Computed values

HSE06 hybrid DFT gives VOF (vanadium(III) oxyfluoride) (Pnma, No. 62) a calculated widest gap near the Fermi level of 3.057 eV, a calculated gap between filled and empty levels of 3.057 eV and a largest spin moment on one atom of 1.702 μB.

HISS predicts that Zr2ZnN(001) surface (Cmcm, No. 63) (6.6 Å film) has a work function of 3.45 eV.

r²SCAN+SOC predicts that the point defect B_i⁰ in Pd2Au (I4/mmm, No. 139) (27-atom cell) has a density of states within about 0.4 eV of the Fermi level of 0.878 states/eV per atom.

r²SCAN+rVV10 predicts that Y4ScAg5 (P4/mmm, No. 123) has a density of states within about 0.2 eV of the Fermi level of 0.595 states/eV per atom.

r2SCAN meta-GGA gives Zn2SnS4 (P-42m, No. 111) an energy of formation of -0.73 eV/atom.

DFT (PBEsol) gives Sr3Zn3Si2Ge (R32) a longitudinal speed of sound in a polycrystal of 4.790 km/s, a transverse speed of sound in a polycrystal of 2.901 km/s and an elastic Debye temperature of 333.3 K.

r2SCAN meta-GGA predicts that CaY2Zn2 (P4/mbm, No. 127) has a density of states within about 0.2 eV of the Fermi level of 1.048 states/eV per atom.

vdW-DF3-opt1 gives BaSe3 (barium triselenide) (Cmcm, No. 63) a calculated band gap of 0.18 eV. Experiment gives BaSe3 (P-421m) a band gap of 1.6 eV (powder, optical absorption edge).

r2SCAN meta-GGA gives In5N2As3 (Cm, No. 8) a density of states within about 0.4 eV of the Fermi level of 0.039 states/eV per atom.

HSE06 hybrid DFT gives YMn2PN (Cmcm, No. 63) a net moment of 1.40 μB/atom.

r2SCAN meta-GGA gives IrGeP (Pmn21, No. 31) an energy of formation of -0.54 eV/atom.

DFT (PBEsol) gives the point defect v_Sb⁰ (site 2 of 3) in Ga6PAs2Sb3 (Cm, No. 8) (36-atom cell, from the pure elements) (remark: doubtful) a defect formation energy of 2.35 eV.